Computed values

[r2SCAN meta-GGA] LaMn2Si2 [I4/mmm]: maximum on-site magnetic moment = 3.53 μ_B, μ0M = 0.00 T, modulus of the electron spin polarization P(EF) = 0.0 %, magnetic energy difference ΔE = E_other − EFM (lowest-energy other order) = -127 meV per magnetic atom [expt.: ordered moment 2.4 μB (for Mn, 2 K, neutron diffraction), net moment 0.688 μB/atom (give or take 0.08, the ferromagnetic component of a canted order, at 3 K, by neutron diffraction, on a powder)]
[the study of a defect (r2SCAN, against HSE06's band edges)] Rb2Pb2O3 [I213], substitutional nitrogen impurity at the oxygen site: classical capture barrier = 0.52 eV, luminescence peak position = 1.07 eV, defect formation energy (DFE) with EF at the center of the band gap, under defect-favoring growth conditions = 2.67 eV
[VASP (PBEsol with hybrid band edges)] GaAs with 33% AlAs, doped with 10^17.53 cm⁻³ Be, grown at 600 °C with anion share 0.42: log₁₀ of the free-hole density nh in cm⁻³ = 17.46, thermal ionisation energy of the acceptor = 0.0363 eV, log10 of the compensating charge density in cm⁻³ = 12.27, chemical potential excess over saturation = -0.438 eV
[HSE06 hybrid DFT] Tl3GaS3 [P21/c]: calculated direct band gap = 2.37 eV
[PBE hop and exchange barriers with kinetic Monte Carlo] Ag film deposited at 100 ML/s on the Pd(100) substrate held at 400 K: share of atoms swapped into the seed layer = 0.0 %
[r2SCAN+rVV10] LiRhSb [P4/nmm]: calculated bandgap = 0.00 eV
[r2SCAN meta-GGA] CaZnF4 [I41/a]: crystal density = 3.97 g cm⁻³, energy above the convex hull of competing phases = 13 meV atom⁻¹, cohesive energy = 4.56 eV/atom
[r2SCAN meta-GGA] orthorhombic Cu2ZnGeS4: volume = 18.5 Å3/atom